Computed values

| Compound | Symmetry | System | Method | Remark | Result | expt. |
|---|---|---|---|---|---|---|
| WTiO4(100) | Imm2 | 6.0 Å thick film | r2SCAN | - | largest single-site spin moment (m_max) 0.937 Bohr magnetons | - |
| WMoO6 | Amm2 | Ta(Mo), 1 of 4 replaced | WC | doubtful: it includes the strain energy of another functional's geometry | ΔE_sub -1.6 eV | - |
| Bi3SbSTe5 | P1 | - | PBE+D3(BJ) | - | lattice parameter a 4.302 Å; unit cell dimension b 7.440 Å; c lattice constant 10.25 Å | - |
| 2H-AlN | - | - | PBE0@PBE | - | calculated width of the largest electronic gap close to EF 6.179 eV; calculated gap between the highest occupied and lowest unoccupied levels 6.179 eV | band gap = 6.02 eV |
| Ga2Al2P3As | Amm2 | Vac(As)[0], 32-atom supercell | LDA | doubtful | total spin magnetic moment of the cell 0.000 Bohr magnetons; largest single-site spin moment (m_max) 0.000 Bohr magnetons | - |
| wurtzite ZnSe | - | As(Se), dopant: As, 12.5% | PBEsol | - | lattice parameter a 3.951 Å; c lattice constant 6.592 Å; average of the 4 shortest interatomic distances from the doping site 2.396 Å; per-atom volume change ΔV/V0 -0.403 % | - |
| W3MoSi8 | C2/m | H(i)[0], 36-atom host supercell, chemical potentials taken from the elemental phases | r2SCAN+SOC | doubtful: it includes the strain energy of another functional's geometry | defect formation energy 1.6 eV | - |
| TiIrO4(100) | Cmmm | 6.4 Å thick film | PBEsol | - | WF 5.7 eV | - |
| Ga4TeSeS2 | P3m1 | Ga(Te)[0], 32-atom host supercell, chemical potentials taken from the elemental phases | PBE+D3(BJ) | - | defect formation energy 1.6 eV | - |
| Ga2PAs | Pmn21 | - | PBE | - | lattice parameter a 3.965 Å; unit cell dimension b 6.868 Å; c lattice constant 6.528 Å; mass density 4.583 g/cm^3; average nearest-neighbour interatomic distance 2.408 Å; shortest interatomic distance 2.383 Å | - |
| Ti2SnGeO8 | P-1 | - | rigid-ion Morse (force field) | - | bulk elastic modulus 237 GPa | - |
| eta-AuSn4(001) | Ccce | 9.8 Å thick film | PBEsol | - | average nearest-neighbour interatomic distance 2.775 Å; geometric slab thickness excluding atomic radii 8.716 Å; shortest interatomic distance 2.726 Å | - |
| PtCoFe6 | R-3m | Fe(Pt)[0], 32-atom supercell | r2SCAN | - | average DOS within approximately ±0.4 eV of the Fermi level 0.412 states/eV per atom; degree of spin polarisation around EF -36.85 %; total spin magnetic moment of the cell 77.44 Bohr magnetons; largest single-site spin moment (m_max) 2.981 Bohr magnetons | - |
| Ta3NbV2N6 | P-6 | - | PBE | doubtful | average DOS within approximately ±0.4 eV of the Fermi level 0.227 states/eV per atom | - |
| SnGeS2Se2 | C2/m | sheet, 2 layers | r2SCAN+D3(BJ) | - | valence band maximum below the vacuum level 6.1 eV | - |
| Al4PSb2As | I-4 | - | PBEsol | - | ΔHf -0.3 eV/atom | - |
| InAlSb2 | R3m | - | vdW-DF-C09 | - | calculated width of the largest electronic gap close to EF 0.513 eV; calculated gap between the highest occupied and lowest unoccupied levels 0.513 eV | - |
| Na2ClBr | R-3m | - | PBE | - | lattice parameter a 4.142 Å; c lattice constant 20.31 Å; mass density 2.664 g/cm^3; average nearest-neighbour interatomic distance 2.906 Å; shortest interatomic distance 2.881 Å | - |
| β-Ga2Se3 | Cc | Vac(Se)[0] (site 2 of 3), 30-atom supercell | PBEsol | - | mean radial shift ⟨Δr⟩ of the defect's first neighbours (negative if inward) -0.414 Å; maximum host-atom displacement 0.547 Å | - |
| SnSi9 | Cm | Sn(Si)[0] (site 9 of 9), 30-atom supercell | r2SCAN | - | mean radial shift ⟨Δr⟩ of the defect's first neighbours (negative if inward) 0.168 Å; maximum host-atom displacement 0.170 Å | - |
| MgGeN2 | R-3m | (10-10) surface, 4.3 Å film | PBE | doubtful: it includes the strain energy of another functional's geometry | surface energy per unit area 2.1 J/m^2 | - |
| WC-type NbN(11-20) | P-6m2 | 7.4 Å thick film | PBE | - | WF 4.1 eV | NbN (phase not stated): work function = 3.92 eV |
| PdAu(100) | P4/nmm | 8.6 Å thick film | EAM (force field) | - | surface energy per unit area 1.4 J/m^2 | - |
| SnSSe | P6_3mc | - | rev-vdW-DF2 | - | calculated Eg 0.5 eV | SnSSe (alloy, P-3m1): band gap = 1.59 eV (nanostructure, diffuse reflectance) |